Formula	Space group	Case	Theory	Remark	Result	measured
monoclinic ZrNbNi2	Pm	-	DFT (r2SCAN)	doubtful: it includes the strain energy of another functional's geometry	heat of formation -0.3 eV per atom	-
trigonal ordered Ge1.5Si1.5C	P3m1	-	DFT-PBEsol	-	heat of formation 0.4 eV per atom	-
vanadium(IV) telluride (VTe2)	-	two-dimensional crystal	PW91	-	net magnetic moment μ 0.0 μB/atom	-
trigonal PbCdS2	P3m1	pressurized to 3 GPa	DFT-PBEsol	doubtful	hole conductivity effective mass (directional harmonic mean) 0.600 m_0	-
CdCu3Sn2O8	Imm2	-	DFT-PBEsol	-	theoretical band-gap energy 0.0 eV	-
HfZrN2	P-6m2	-	PET-OMat-S (machine-learned potential)	-	elastic stiffness constant C44 113.6 GPa; ν (Hill average) 0.253; polycrystalline P-wave velocity 6.406 km/s; vt (polycrystal) 3.686 km/s; θD from the mean sound velocity 533.3 K	-
orthorhombic MoNiB	Pnma	-	DFT-PBE	-	unit cell dimension a 5.735 Å; cell parameter along the b axis 3.263 Å; c 6.633 Å	-
orthorhombic GaAlAsBi	I212121	-2% biaxial strain parallel to (001)	DFT (r2SCAN)	-	atomic volume 26 Å^3/atom	-
matlockite (PbFCl)	-	+3% biaxial strain parallel to (001)	DFT-PBE	-	atomic volume 21 Å^3/atom	unstrained PbFCl (P4/nmm): volume 20.32 Å³/atom (diffraction)
Sr2ScTaO6	C2/c	+1% biaxial strain in the (001) plane	MACE-MPA-0 (machine-learned potential)	-	atomic volume 14 Å^3/atom	-
tetragonal Ba2MnCoO6	P4/mmm	-	MACE-MPA-0 (machine-learned potential)	-	atomic volume 13 Å^3/atom	-
tetragonal InHF2	P4/mmm	-2.4% biaxial strain parallel to (001)	mBJ	-	hole conductivity effective mass (directional harmonic mean) 0.833 m_0	-
rhombohedral Al5PAs3Sb	R3m	-	SevenNet-l3i5 (machine-learned potential)	-	atomic volume 24 Å^3/atom	-
rhombohedral HfZr2Nb2N5	R3m	-1% [0001] uniaxial strain	MACE-MPA-0 (machine-learned potential)	-	atomic volume 12 Å^3/atom	-
cubic V3O4	Fd-3m	-2.4% biaxial strain parallel to (001)	MS2	-	net magnetic moment μ 1.0 μB/atom	-
BN	P-6m2	-	non-SCC DFTB (tight binding)	-	density of states within about 0.2 eV of the Fermi energy 0.304 states/eV per atom; Fermi velocity averaged over the Fermi surface 4.005 10⁵ m/s; energy relative to wurtzite 2426 meV per atom	-
orthorhombic ditantalum pentoxide (Ta2O5)	Pmmn	-	DFT (r2SCAN)	doubtful	nearest-neighbor distance averaged over all atoms 1.902 Å	-
bct elemental tin	I4/mmm	-	PET-MAD-S 1.6 (machine-learned potential)	-	bulk modulus 43 GPa	bulk modulus 56.65 GPa (body-centered tetragonal, high-pressure phase, extrapolated to zero pressure, diamond anvil XRD)
orthorhombic CaCdS2O8	Amm2	-	SevenNet-l3i5 (machine-learned potential)	-	heat of formation -1.8 eV per atom	-
fcc nickel	-	-	DFT (r2SCAN)	-	density of states at the Fermi level 1.338 states/eV per atom; Fermi velocity averaged over the Fermi surface 3.505 10⁵ m/s; spin polarization P close to the Fermi level -78.59 %; highest spin magnetic moment among all atomic sites 0.764 Bohr magnetons	ordered moment 0.6 μB (fcc, for Ni, 0 K, neutron diffraction)
alpha-chromium sesquioxide	-	+1% biaxial strain parallel to (0001)	DFT-PBEsol	-	theoretical band-gap energy 1.4 eV	unstrained Cr2O3 (R-3c): band gap 3.4 eV
cubic ordered Sc0.25In0.75N	Pm-3m	+2.4% [111] uniaxial strain	DFT (LDA)	-	theoretical Eg (direct) 0.669 eV	-
monoclinic Co2InSb	C2/m	-4.5% biaxial strain parallel to (100)	DFT-PBEsol	-	atomic volume 15 Å^3/atom	-
Sr2ZrO4	Pbam	-1% biaxial strain in the (010) plane	MACE-MPA-0+D3(BJ) (machine-learned potential)	-	strain-induced change in total energy 1.808 meV per atom; direction-averaged in-plane stress σip (positive for tension) -1.940 GPa	-
orthorhombic ordered Mg0.75Hg0.25F2	Pmmm	-	DFT-PBEsol	-	electron effective mass 0.70 m_0	-
Eu2Ag3TaN4	C2/c	-	PBE+U	-	net magnetic moment μ 1.4 μB/atom	-
trigonal Zn6S5Se	P3m1	+1.5% biaxial strain parallel to (0001)	PET-OMat-S (machine-learned potential)	-	atomic volume 21 Å^3/atom	-
tetragonal Mn2PdZn	P4/mmm	-	SevenNet-0 (machine-learned potential)	-	heat of formation -0.1 eV per atom	-
tetragonal In4P2AsSb	P-42m	-	DFT (LDA)	-	heat of formation -0.2 eV per atom	-
hexagonal LiNbCl3	P63/mmc	-	DFT-PBEsol	doubtful	density of states within about 0.2 eV of the Fermi energy 0.465 states/eV per atom	-
rhombohedral potassium metaniobate	R3m	+2% [11-20] uniaxial strain	HSE06@PBE	-	theoretical Eg (direct) 4.793 eV	-
trigonal ordered Cd0.5Zn0.5Te	P3m1	-0.8% [1-100] uniaxial strain	GLLB-SC	-	electron effective mass 0.10 m_0	-